[PET-MAD-S 1.6 (machine-learned potential)] BaCdBiF in P4/nmm: mean atomic volume = 27 Å³/atom
[PBE+D4] Al₂NP in P3m1: mean atomic volume = 14 Å³/atom
[SevenNet-0 (machine-learned potential)] TaW2MoP4 in Pmm2: mean atomic volume = 15 Å³/atom
[PET-MAD-S 1.6 (machine-learned potential)] Ge3N4 in P31c: mean atomic volume = 12 Å³/atom
[revPBE] GeTiO₄ in Cmmm: mean atomic volume = 11 Å³/atom
[CHGNet 0.3.0+D3(BJ) (machine-learned potential)] β-lithium beryllium silicate: mean atomic volume = 9 Å³/atom [experimental value: volume 8.88 Å³/atom (diffraction)]
[GFN1-xTB (tight binding)] zinc-blende gallium phosphide in F4̄3m: mean atomic volume = 23 Å³/atom [experimental value: volume 20.24 Å³/atom (diffraction)]
[PET-OMat-S (machine-learned potential)] NaMnF₄ in P2₁/c: mean atomic volume = 14 Å³/atom [experimental value: volume 12.81 Å³/atom (diffraction)]
[optB88-vdW] Li₅NCl₂ in R3̄m, -1.5% uniaxial strain along [1-100]: mean atomic volume = 14 Å³/atom
[AM05] ordered Mg₀.₂₅Zn₀.₇₅O in I4̄2m: mean atomic volume = 12 Å³/atom
[MEAM (force field)] Fe₃Co₂ in Fmmm, -2% biaxial strain in the (100) plane: mean atomic volume = 11 Å³/atom
[PET-MAD-S 1.6+D3(BJ) (machine-learned potential)] Ba₂TiSnO₆ in P4/mmm, +1.6% biaxial strain in the (001) plane: mean atomic volume = 14 Å³/atom
[GGA-PBEsol] TiCrAlC in P3̄m1, P3m1 order with 17% unlike pairs: mean atomic volume = 12 Å³/atom
[GGA-PBEsol] Co₂Ni₃Si₁₀ in I4/mmm: mean atomic volume = 13 Å³/atom
[GGA-PBE] bcc silver: mean atomic volume = 18 Å³/atom [experimental value: Ag (Fm-3m): volume 16.87 Å³/atom (diffraction)]
[PET-OMat-S (machine-learned potential)] Mo₆PtAl in Pm3̄, -1.6% biaxial strain in the (110) plane: mean atomic volume = 15 Å³/atom